Calculated properties

When Cs4AuHCl2 in P2/m (+1.5% uniaxial strain along [010], other dimensions held) is calculated with DD-RSH-CAM, the calculated Eg^dir is 4.948 eV. When rhombohedral perovskite KNbO₃ (-2% biaxial strain in the (0001) plane) is calculated with TASK, the calculated Eg^dir is 3.885 eV. When MgZn₂O₃ in Immm is calculated with DFT-HSE06, the calculated Eg^dir is 2.297 eV. In experiments on MgZn2O3 (alloy, P63mc), the band gap is 3.99 eV (film, optical transmission). We ran DFT-PBEsol on MnZrO₃ in R3̄ and found that its calculated Eg^dir is 1.948 eV.